Simulation summary

Task: estimate the r2SCAN result for an ultrathin sheet of GeIn₂Te₄.
Answer: work function 5.33 eV

Task: estimate the LDA result for the (1 0 0) face of dihafnium silicide in I4/mcm (12.9 Å slab).
Answer: work function 3.24 eV

Q: What does r2SCAN give for the (1 1 0) face of bcc tungsten (8.9 Å slab)?
A: The work function is 4.88 eV.
In the lab, it shows a work function of 5.25 eV ((110) face, clean surface before Cs exposure).

Task: estimate the PBE result for the Pb_In defect in a sheet of indium monotelluride (x_Pb = 25%) (remark: doubtful: the k-mesh, or the interpolation on it, may be too coarse).
Answer: work function 4.44 eV

Q: What does r2SCAN give for the (0 1 0) face of Na₂CuO₂ in Immm (6.8 Å slab) (remark: doubtful)?
A: The work function is 3.25 eV.

Task: estimate the PBEsol result for a (110) surface slab of gold (film thickness ~13 Å).
Answer: work function 5.11 eV

Q: What does r2SCAN give for a (111) film of NbZn3 (about 9 Å thick, with Ir for the outermost Zn)?
A: The work function is 5.09 eV.

Task: estimate the PBEsol result for the (1 1 1) face of CaF2-type cobalt disilicide (18.4 Å slab).
Answer: work function 5.15 eV
In the lab, CoSi2 (Fm-3m) shows a work function of 4.4 eV (approximate mid-value of reported values).

Task: estimate the PBE result for the (0001) face of Ag₃Cd in P6₃/mmc (9.5 Å slab).
Answer: work function 4.49 eV

Q: What does PBEsol give for the (112̄0) face of hexagonal tungsten mononitride in P6̄m2 (4.3 Å slab)?
A: The work function is 4.48 eV.
Experimentally, WN (phase not stated) has a work function of 5 eV.

Task: estimate the LDA result for the (101̄0) face of hcp copper (6.6 Å slab).
Answer: work function 4.98 eV
When Cu (Fm-3m) is measured, the work function is 4.48 eV (approximate, photoelectric threshold).

Task: estimate the optB86b-vdW result for a (100) film of TaGa2Al (about 8 Å thick, with Tl for the outermost Al).
Answer: work function 4.52 eV

Task: estimate the LDA result for the (0 1 0) face of TaNbW₂O₈ in Cmmm (3.5 Å slab).
Answer: work function 5.20 eV

Q: What does vdW-DF-cx give for an ultrathin sheet of graphite (carbon) in P6₃/mmc (number of layers: 1) (remark: doubtful)?
A: The work function is 4.52 eV.
Measurements on C (graphene monolayer, P63/mmc) find a work function of 4.65 eV (monolayer, ultraviolet photoemission spectroscopy).

Q: What does PBEsol give for the (1 0 0) face of orthorhombic molybdenum digermanide (9.5 Å slab)?
A: The work function is 4.84 eV.

Q: What does PBEsol give for a (001) surface slab of WMo (thickness ≈ 10 Å, indexed as {211} in the underlying cubic cell)?
A: The work function is 4.30 eV.

Q: What does PBEsol give for the (112̄0) face of NiAl₆ in R3̄m (5.6 Å slab)?
A: The work function is 4.24 eV.

Q: What does PW91 give for the (1 1 1) face of fcc cadmium (17.7 Å slab)?
A: The work function is 3.96 eV.
Experiment gives Cd (P63/mmc) a work function of 4.11 eV (approximate, surface-state dependent, photoelectric effect).

Q: What does PBEsol give for the (0 0 1) face of orthorhombic platinum silicide (12.0 Å slab)?
A: The work function is 4.78 eV.
In the lab, PtSi (Pnma) shows a work function of 4.97 eV.

Q: What does PBEsol give for a (100) surface slab of indium antimonide (film thickness ~8 Å)?
A: The work function is 4.47 eV.

Task: estimate the PBEsol result for the (1 1 0) face of Ti₂ZnSi in Pmmm (4.5 Å slab).
Answer: work function 4.35 eV

Q: What does PBEsol give for the (112̄0) face of HfMoN₂ in P6̄m2 (7.4 Å slab)?
A: The work function is 3.96 eV.

Q: What does LDA give for the (0 1 0) face of AuCdSn₈ in C222 (5.9 Å slab)?
A: The work function is 4.02 eV.

Q: What does LDA give for the (10-10) surface of IrPd3 in P-3m1 (9.4 Å film)?
A: The work function is 5.64 eV.